Computed values

formula, space group, case, method, volume [Å³ per atom], lab value
trigonal Y₃SbBi₂, "P-3m1, #164", -, MS-PBEl, 30.9, -
cubic hafnium telluride Hf₃Te, "Pm-3n, #223", -, DFT-PBEsol, 20.7, -
MgB2GeO6, R-3, +3% biaxial strain in the (11-20) plane, DFT (LDA), 8.9, -
TaP2, Immm, -, vdW-DF, 16.9, -
tetragonal intermetallic Ti₃Cu₂, "I4/mmm, #139", pressure: 8 GPa, EAM (force field), 14.5, -
TaNbAs2P2, P-1, -, DFT-PBEsol, 16.7, -
MnCo, Pmma, -, MEAM (force field), 11.4, -
As2Se3, P-3m1, +0.8% biaxial strain in the (0001) plane, SevenNet-l3i5+D3(BJ) (machine-learned potential), 23.3, unstrained As2Se3 (P21/c): volume 25.93 Å³/atom (diffraction)
orthorhombic CdCu₂SiS₄, "Pmn2₁, #31", -, DFT-HSE06, 19.5, volume 19.24 Å³/atom (diffraction)
trigonal silver tin gallium fluoride AgSnGaF₆, "P3, #143", ε_biax = -3% in the (0001) plane, DFT-PBEsol, 13.5, -
orthorhombic AsOF, "Pna2₁, #33", -, r²SCAN+D3(BJ), 16.7, -
trigonal ordered Sn₀.₅Ge₀.₅, "P3m1, #156", -, DFT-HSE06, 29.0, -
trigonal ordered Cd₀.₇₅Hg₀.₂₅Se₀.₆₂₅Te₀.₃₇₅, "P3m1, #156", -, r²SCAN0, 30.8, -
tetragonal intermetallic Zn₃In, "I4/mmm, #139", -, HSEsol+SOC, 17.1, -
r-boron monosulfide, -, -, r²SCAN+rVV10, 13.7, -
NiCu4, I4/m, -, DFT-r2SCAN, 11.2, -
cubic lithium silver oxide LiAgO, "F-43m, #216", -, MACE-MPA-0+D3(BJ) (machine-learned potential), 12.9, -
orthorhombic rubidium barium tantalum oxide RbBa₂TaO₅, "Immm, #71", ε_biax = +1.6% in the (010) plane, r²SCAN+D3(BJ), 17.9, -
trigonal yttrium indium gallium nitride YIn₆GaN₈, "P3m1, #156", -, PET-OMAD-S (machine-learned potential), 15.3, -
Ba3PCl3, Pm-3m, -, PET-OMat-S (machine-learned potential), 38.1, -
CsCl-type KH, Pm-3m, -, optPBE-vdW, 19.5, KH (Fm-3m): volume 23.15 Å³/atom (diffraction)
hexagonal zirconium(II) oxide, -, -, PET-OMat-S (machine-learned potential), 12.9, ZrO (Fm-3m): volume 12.33 Å³/atom (diffraction)
rhombohedral lithium potassium bismuth fluoride LiK₂BiF₆, "R-3, #148", -, PET-MAD-S 1.6 (machine-learned potential), 15.4, -
CsK2ScP2O8, P-3m1, +1.2% uniaxial strain along [11-20], DFT-PBEsol, 14.7, "unstrained CsK2ScP2O8 (P-3m1): volume 14.72 Å³/atom (293 K, diffraction)"
cubic intermetallic ZrIr₂Zn, "Fm-3m, #225", -, PET-OMAD-S (machine-learned potential), 15.4, -
CrAu3, Pm-3m, -, DFT-HSE06, 17.2, -
orthorhombic intermetallic NbPd, "Pmma, #51", -, DFT-HSE06, 16.0, -
cubic barium silicide, -, ε_biax = +1.2% in the (001) plane, DFT-PBEsol, 25.0, unstrained BaSi2 (P-3m1): volume 25.20 Å³/atom (diffraction)
tetragonal Cs₂KMoBrF₅, "I4mm, #107", ε_biax = +3% in the (001) plane, r²SCAN+D3(BJ)-ATM, 24.3, -
monoclinic PbSiO₄, "P2/c, #13", -, DFT-PBEsol, 10.5, -
Lu3TlC, Pm-3m, -, DFT-PBEsol, 21.0, -
tetragonal intermetallic Ta₂WRu₂, "I4mm, #107", -, r²SCAN+SOC, 15.9, -